Computed values

LDA predicts that MnGaGe (P4/nmm) has a magnetic moment of 0.68 μ_B/atom. Experimentally, it has a net moment of 0.553 μB/atom (at 4.2 K, from the saturation magnetisation). PBEsol gives TaNiP (P-6m2) (lattice fixed to that of HfNiP) a density of states within about 0.2 eV of the Fermi energy of 0.180 states/eV per atom, an avg. Fermi velocity v_F of 3.449 10⁵ m/s, a largest local spin magnetic moment μ_spin of 0.000 μB, an unscreened plasma energy averaged over polarisation directions of 1.703 eV, a ħω_p,c of 1.749 eV and a ρ × λ (directional average) of 59.46 10⁻¹⁶ Ω m². r2SCAN+rVV10 gives TaNi5 (F-43m) a density of states within about 0.2 eV of the Fermi energy of 0.700 states/eV per atom. B3LYP+SOC predicts that RaPdCl6 (R-3m) has a calculated direct band gap of 2.197 eV. r2SCAN predicts that Y2AsN (P4/mmm) has a formation energy of -1.46 eV atom⁻¹. r2SCANh predicts that Ca2LaNbO6 (R3) (-2% equibiaxial strain in (0001)) has a calculated direct band gap of 5.162 eV. PBEsol gives InAgSSe (R-3m) (lattice fixed to that of YAgSSe) a lowest optical phonon frequency at Γ (imaginary shown as negative) of -39.91 cm⁻¹. EV93 predicts that ordered Mg0.25Hg0.75S (P3m1) has a harmonic average of the effective mass of holes over crystal directions of 0.267 m_0. PBEsol predicts that Y2In2S (R-3m) (+1% equibiaxial strain in (0001)) has a mean atomic volume of 25.8 Å^3/atom. HISS predicts that MoNb4N5 (P-6m2) has a density of states within about 0.2 eV of the Fermi energy of 0.156 states/eV per atom. MACE-MPA-0 (machine-learned potential) gives LuScSi (I4/mmm) a B_0 of 74 GPa. PBEsol predicts that Pb4CdS5 (R-3m) has a B_0 of 64 GPa. HSE06 predicts that CaMgBiH (P4/nmm) has a calculated band-gap energy of 0.55 eV. HSE06 gives ZrMo5Ge2 (P-4m2) (remark: without LO-TO splitting) a highest phonon wavenumber at q = 0 (without LO–TO splitting) of 348 cm⁻¹. r2SCAN gives RbLiSnCl6 (P312) (+1.6% equibiaxial strain in (0001)) (remark: without LO-TO splitting) a highest phonon wavenumber at q = 0 (without LO–TO splitting) of 314 cm⁻¹. HSE06 gives Mg2CdZnSe4 (R3m) a calculated band-gap energy of 2.30 eV. HSE06 gives RbKNa2SeS (Imm2) (remark: doubtful: it includes the strain energy of another functional's geometry) a mixing enthalpy with respect to P4mm RbKNa2Se2 and P4mm RbKNa2S2 of 4.170 meV/atom. rev-vdW-DF2 gives Hf2SnSb3 (P-4m2) a mean atomic volume of 23.8 Å^3/atom. HSE06 gives Pb2SnGeP4 (I-4) (remark: without LO-TO splitting) a highest phonon wavenumber at q = 0 (without LO–TO splitting) of 367 cm⁻¹. HSE06 gives Li3AgBr4 (I-42m) a calculated band-gap energy of 4.51 eV. PBEsol predicts that Sc3InS (Pm-3m) has a mean atomic volume of 21.5 Å^3/atom. r2SCAN gives LiAlSn2O6 (R3) a theoretical density of 5.777 g/cm³, an average nearest-neighbour interatomic distance of 1.940 Å, a cell length a of 5.120 Å, a lattice parameter c of 13.96 Å and a mean bond length at the Sn site for 6-fold coordination of 2.073 Å. r2SCAN+SOC gives fluorite-type chromium dioxide a magnetic moment of 0.67 μ_B/atom. As measured, CrO2 (tetragonal, P42/mnm) has a saturation moment per atom of 0.667 μB (low temperature). LDA predicts that BaSrBiF (P4/nmm) has a c13 of 23.46 GPa, a c33 of 55.09 GPa, a c44 of 14.19 GPa, a Poisson's ratio ν_H in the Hill approximation of 0.304, a polycrystalline longitudinal sound velocity of 2.914 km s⁻¹ and a transverse sound velocity v_t of the polycrystalline aggregate of 1.546 km s⁻¹.